Computed values

When the (001) surface plane of Ti4VN4 [I4/m, No. 87] (d_slab = 6.3 Å) is calculated with r²SCAN+D3(BJ), the density of states N(E) averaged over approximately EF ± 0.2 eV is 0.404 states/eV per atom, the spin polarisation of the electronic states near the Fermi level is 13.46 % and the largest local magnetic moment (spin contribution) is 1.391 Bohr magnetons.

We ran PET-OMat-S (machine-learned potential) on Pb6STe5 [P-3m1] and found that its bulk modulus B0 is 39 GPa.

We ran LDA on Ir3Rh3Al8 [Pm, No. 6] and found that its density of states N(E) averaged over approximately EF ± 0.4 eV is 0.407 states/eV per atom.

When the (110) surface of BaAg2SiSe2Te2 [Fmm2] (10.9 Å film) is calculated with r²SCAN, the E_vac − E_CBM is 3.7 eV.

When Cu substituting for Ag in AgFeS2 [I-42d] (1 in 16) is calculated with HSE06, the calculated maximum gap around the Fermi energy is 1.788 eV, the calculated HOMO-LUMO gap is 1.788 eV, the M_tot per cell is 0.000 Bohr magnetons and the largest local magnetic moment (spin contribution) is 3.769 Bohr magnetons. In experiments on AgFeS2 (I-42d), the band gap is 0.88 eV (nanostructure, optical measurements on nanowire ensembles).

When ordered CdS0.8Se0.2 [I-4, No. 82] is calculated with GGA-PBEsol, the stiffness matrix element C13 is 53.06 GPa, the stiffness matrix element C33 is 72.15 GPa, the stiffness matrix element C44 is 25.40 GPa, the νH is 0.368, the vL (polycrystal) is 4.040 km/s and the transverse sound velocity vt of the polycrystalline aggregate is 1.845 km/s.

We ran r²SCAN on ordered Hg0.2Zn0.8S0.2Te0.8 [I-4, No. 82] and found that its cell parameter a is 9.558 Å, its c lattice constant is 6.048 Å, its ρ is 6.038 g/cm3, its mean nearest-neighbour distance is 2.526 Å and its average distance from Zn to its 4 nearest neighbors is 2.582 Å.

We ran HSE06 on SrPtTeO6 [P312, No. 149] and found that its calculated bandgap energy is 4.2 eV.